Ge3Si in P-4m2, at a pressure of 8 GPa
functional: hybrid DFT (HSE06)
theoretical minimum direct band gap: 1.154 eV

HfRb2Cl4Br2 in I4/m
functional: hybrid DFT (HSE06)
theoretical minimum direct band gap: 4.972 eV

brownmillerite In2Sr2O5 in Ima2, +2% strain along [001], no Poisson relaxation
functional: mBJ
theoretical minimum direct band gap: 2.717 eV

Al2BP3 in I-4m2, [110], [001] shear strain component = +2.25%
functional: hybrid DFT (HSE06)
theoretical minimum direct band gap: 1.877 eV

2H-GaP, -0.75% (11-20) biaxial strain
functional: GLLB-SC
theoretical minimum direct band gap: 2.182 eV
expt.: GaP (P63mc): band gap = 2.19 eV (nanostructure, film, 10 K, photoluminescence excitation)

AlGa2BP4 in P-42m
functional: B3PW91
theoretical minimum direct band gap: 2.337 eV

Rb2Cs4PAs in P-6m2
functional: HSEsol
theoretical minimum direct band gap: 0.680 eV

HfSiO4 in I-4m2
functional: rMS-RPBEl
theoretical minimum direct band gap: 5.415 eV

TiCaF6 in Fm-3m
functional: DD-r2SCANH
theoretical minimum direct band gap: 11.12 eV

SrGa4O7 in C2/c, +0.75% uniaxial strain along [010]
functional: rev-vdW-DF2
theoretical minimum direct band gap: 2.480 eV

Al3BP3Sb in Amm2
functional: hybrid DFT (HSE06)
theoretical minimum direct band gap: 1.556 eV
directionally averaged hole effective mass (harmonic mean): 0.285 m_e
VRH shear modulus G: 56.60 GPa
aggregate Young's modulus Y (VRH): 140.6 GPa
ν_VRH: 0.242
hardness (Vickers, empirical estimate): 8.546 GPa

P4Se4Br3Cl in Cm
functional: HISS
theoretical minimum direct band gap: 1.629 eV

h-BN
functional: RS-DDH
theoretical minimum direct band gap: 6.823 eV
expt.: BN (hexagonal (layered), P63/mmc): smallest direct gap = 6.42 eV (film, 300 K, photocurrent excitation spectroscopy)

Na2LiP in P63/mmc
functional: hybrid DFT (HSE06)
theoretical minimum direct band gap: 1.531 eV

CdBa2B2O6 in C2/m
functional: hybrid DFT (HSE06)
theoretical minimum direct band gap: 4.992 eV

Ba4PoTe3 in Pm-3m
functional: DFT-PBEsol
theoretical minimum direct band gap: 1.407 eV